Calculated properties

At the optB88-vdW level, Ba<sub>2</sub>O<sub>4</sub>PbSr (Cmmm) shows a bulk modulus of 85 GPa.
According to HISS+SOC, As<sub>2</sub>SbSc<sub>6</sub>Se<sub>3</sub> (C2/m) has a volume of 21 Å³/atom.
At the PET-OMat-S (machine-learned potential) level, MoO<sub>3</sub> (P6<sub>3</sub>) (-1.2% biaxial strain parallel to (10-10)) shows a volume of 12 Å³/atom. In experiments on unstrained MoO3 (Pnma), the volume is 12.69 Å³/atom (diffraction).
At the r2SCAN level, CsTlTaSI5 (Imm2) (remark: doubtful: the cell and its end members may not have kept one structure) shows an energy of mixing from Cs2TaSI5 and Tl2TaSI5 in the I4mm structure of 2.421 meV/atom.
At the HISS+SOC level, As<sub>2</sub>BeIn<sub>2</sub>P<sub>2</sub>Sn (C2) (at a pressure of 2 GPa) (remark: without LO-TO splitting) shows a top optical phonon of 562 cm-1.
According to PBEsol, LiZn<sub>9</sub> (P4/mmm) has a volume of 14 Å³/atom.
According to r2SCAN, ordered Ga<sub>0.5</sub>Al<sub>0.5</sub>N (P4/nmm) (-0.8% biaxial strain parallel to (001)) has a lattice constant a of 2.897 Å, a lattice constant c of 8.347 Å, a density of 5.911 g/cm³, a mean distance to the nearest neighbour of 2.027 Å, a shortest distance from N to its first shell of neighbours of 2.006 Å and a longest distance from N to its first shell of neighbours of 2.175 Å.
At the PBEsol level, CsCaH2F (P4/mmm) shows a static permittivity of 9.
At the PET-OMat-S (machine-learned potential) level, Ti2VSi3 (Amm2) (+1.6% biaxial strain in the (100) plane, other dimensions held) shows a lowest optical phonon at the zone centre (negative if imaginary) of 139.8 cm⁻¹.
According to PET-OMAD-S (machine-learned potential), Ag<sub>3</sub>Ga<sub>2</sub>Sr (P6/mmm) (remark: without LO-TO splitting) has a top optical phonon of 191 cm-1.
At the MS-B86bl level, BiLu<sub>2</sub>O<sub>6</sub>Sb (R3) (+0.5% biaxial strain parallel to (0001)) (remark: doubtful) shows a calculated smallest direct gap of 3.667 eV.
According to PBEsol, Al<sub>2</sub>FePt (P4/mmm) has an energy of formation of -0.7 eV/atom.
At the PBEsol level, V3WSi2C2 (P3m1) (on the lattice of V3WAl2C2) (remark: doubtful) shows a resistivity from phonons at 300 K (along c) of 129.9 μΩ cm.
At the HSE06 level, ZrIrCuAl (F-43m) shows a density of states within about 0.2 eV of the Fermi level of 0.603 states/eV per atom, a mean Fermi velocity of 4.169 10⁵ m/s, a shear modulus (Hill average) of 35.59 GPa, a Young's modulus (Hill average) of 100.1 GPa, an elastic constant C11 of 216.4 GPa and an elastic constant C12 of 157.2 GPa.
At the HSE06 level, Ta2Pb (I4/mmm) (-3.6% biaxial strain in the (110) plane, other dimensions held) shows a calculated band gap of 0.0 eV.
According to revTPSS, SnSiC (P-3m1) (-1.5% uniaxial strain along [1-100]) has a density of states within about 0.2 eV of the Fermi level of 0.138 states/eV per atom.
At the PBEsol level, Ni<sub>2</sub>Ti (Cmcm) (+1% uniaxial deformation along [010]) shows a lowest optical phonon at the zone centre (negative if imaginary) of 125.2 cm⁻¹.
At the HSE06 level, Mn<sub>2</sub>V (I4/mmm) (remark: without LO-TO splitting) shows a top optical phonon of 388 cm-1.
According to HSE06, Ba4Zr3PbO12 (Im-3m) (+0.8% uniaxial strain along [111]) (remark: without LO-TO splitting) has a top optical phonon of 767 cm-1.
According to PBEsol, LaSe<sub>2</sub> (Immm) (+1.5% biaxial strain parallel to (010)) (remark: without LO-TO splitting) has a top optical phonon of 277 cm-1.
At the r2SCAN level, LaO2 (C2/m) shows an energy of formation of -3.1 eV/atom.
At the r2SCAN+D3(BJ) level, S<sub>2</sub>Se<sub>4</sub>SnTi<sub>2</sub> (C2) shows a density of 4.832 g/cm³, a mean distance to the nearest neighbour of 2.506 Å, a lattice constant a of 6.210 Å, a lattice constant b of 10.96 Å, a lattice constant c of 6.006 Å and a β of the conventional cell of 90.44 °.
According to r2SCAN, C<sub>3</sub>NbSiW (P3m1) (-0.8% biaxial strain parallel to (10-10)) has a density of states within about 0.2 eV of the Fermi level of 0.395 states/eV per atom, an energy relative to the unstrained cell of 2.288 meV/atom and a mean in-plane stress, positive in tension of -3.737 GPa.
At the r2SCAN+rVV10 level, BrI<sub>7</sub>O<sub>2</sub>Te<sub>2</sub> (P1) shows a lowest optical phonon at the zone centre (negative if imaginary) of 14.54 cm⁻¹.
At the PBEsol level, O<sub>12</sub>Pb<sub>2</sub>Y<sub>5</sub> (C2/m) shows an elastic Debye temperature of 387.2 K.
At the PBEsol level, CN<sub>3</sub>Zr<sub>4</sub> (R-3m) (at a pressure of 3 GPa) shows a density of states within about 0.2 eV of the Fermi level of 0.296 states/eV per atom.
At the r2SCAN level, Bi<sub>3</sub>Ga<sub>3</sub>In<sub>2</sub>P<sub>2</sub> (R3m) shows a density of 6.362 g/cm³, a mean distance to the nearest neighbour of 2.584 Å, a lattice constant a of 4.349 Å, a lattice constant c of 53.90 Å and a mean distance from the Bi site to its 4 nearest neighbours of 2.758 Å.
According to PET-OMAD-S (machine-learned potential), Mo<sub>3</sub>V (Fm-3m) has a shear modulus (Hill average) of 82.58 GPa, a Young's modulus (Hill average) of 222.3 GPa, an elastic constant C11 of 401.2 GPa, an elastic constant C12 of 160.1 GPa, an elastic constant C44 of 63.84 GPa and a Poisson's ratio (Hill average) of 0.346.
At the r2SCAN level, InO<sub>4</sub>W (P2<sub>1</sub>/c) (uniaxial [100] strain of -3.6%, laterally clamped) shows a calculated band gap of 0.0 eV.
According to LDA, Sn2GeSi (P3m1) (+0.75% biaxial strain in the (11-20) plane) has a density of states within about 0.2 eV of the Fermi level of 0.252 states/eV per atom and a mean Fermi velocity of 4.510 10⁵ m/s.
According to SG4, ZrTaIr2 (Pm) has a volume of 17 Å³/atom.
At the SevenNet-0 (machine-learned potential) level, AsSn<sub>2</sub>Te (R-3m) shows an energy of formation of -0.2 eV/atom.